## CoAl3O6 (R-3c), (10-11) surface, no spin
r²SCAN+U results
specific surface energy: 1.90 J/m^2

## Sr₉Sb₂Te₆ (P-4m2, #115)
r²SCAN+rVV10 results
total magnetic moment per atom: 0.00 Bohr magnetons per atom

## MgSiSeS2 (Cmc21)
derived from HSE06, and from the study of doping limits (r²SCAN+rVV10, against HSE06's band edges) results
width of the Fermi-level window between the doping limits: 2.29 eV

## stannite Cu2HgSiTe4 (I-42m)
r²SCAN+rVV10 results
average volume per atom: 27.5 Å^3/atom

## Na6Pt2O (Fm-3m)
r²SCAN results
total magnetic moment per atom: 0.00 Bohr magnetons per atom

## CaGe (Pnma, #62)
r²SCAN results
E_form: -0.75 eV/atom

## IrLaK₃O₆ (R-3c, #167)
r²SCAN results
crystallographic density D_x: 4.85 g/cc
cohesive energy of the solid: 4.65 eV/atom

## Pb₃Sr₃NaCl₁₃ (R3, #146)
r²SCAN results
calculated direct band gap: 4.64 eV

## Sr₄SbTe₂Br (I4/mmm, #139)
r²SCAN+rVV10 results
total magnetic moment per atom: 0.00 Bohr magnetons per atom

## MnP-type RhSb, (001) slab
r²SCAN results
specific surface energy: 1.02 J/m^2

## tantalum pentoxide (Ta₂O₅) (I-4, #82)
HSE results
calculated direct band gap: 4.51 eV
bandgap calculated with spin–orbit coupling (SOC): 4.41 eV
crystallographic density D_x: 7.67 g/cc
E_compound − E_competing phases: -120 meV/atom
experiment: Ta2O5 (Amm2): band gap 4.0 eV (powder, diffuse reflectance); Ta2O5 (phase not stated): band gap 4.2 eV (300 K); Ta2O5 (tantite): density 8.45 g/cm³ (calculated from X-ray cell)

## ScH2I (P21/c)
QSGW with the vertex results
vertex-corrected QSGW band gap: 3.42 eV
smallest direct gap in vertex-corrected quasiparticle self-consistent GW: 3.58 eV

## V₇Sc₃C₈ (I4/m, #87)
GGA-PBEsol results
crystallographic density D_x: 5.09 g/cc
E_compound − E_competing phases: 16 meV/atom
N(E_F): 0.35 per eV per atom

## copper monotelluride (CuTe) (P-3m1, #164), (0001) slab
r²SCAN results
specific surface energy: 0.08 J/m^2

## Pb₂Hf₃CN (P2₁/m, #11), (001) slab
r²SCAN results
specific surface energy: 0.09 J/m^2

## GaZn₃Ni₅As (P4mm, #99)
r²SCAN+rVV10 results
remark: the magnetic order is undecided
total magnetic moment per atom: 0.03 Bohr magnetons per atom

## Ni2Sn (P63/mmc)
GGA-PBEsol results
crystallographic density D_x: 9.72 g/cc
E_compound − E_competing phases: 77 meV/atom
N(E_F): 0.62 per eV per atom

## NiCu₂O₄ (C2/m, #12)
r²SCAN results
remark: the magnetic order is undecided
total magnetic moment per atom: 0.04 Bohr magnetons per atom

## SnAlPd₆Si (P-6, #174)
GGA-PBEsol results
E_form: -0.73 eV/atom

## CsTi3GaSb4 (P6/mmm)
r²SCAN+rVV10 results
remark: the magnetic order is undecided
largest local moment: 0.53 Bohr magnetons
saturation magnetic polarisation J_s: 0.09 T
abs(P(E_F)): 13 %
energy by which FM order is favored over the best competing order: 0.0 meV per magnetic atom

## copper metavanadate (CuV₂O₆) (P2₁/c, #14)
r²SCAN, at 300 K with vibrations results
mean atomic volume at room temperature (r²SCAN, lattice vibrations included): 12.36 Å^3/atom

## YBi22CuAl8O48 (Pm)
r²SCANh results
total magnetic moment per atom: 0.00 Bohr magnetons per atom

## Pd₅Ni₆W₄ (Immm, #71)
r²SCAN results
incompressibility: 246 GPa

## PbSr₃Se₄ (I4/mmm, #139)
r²SCAN+rVV10 results
calculated direct band gap: 1.82 eV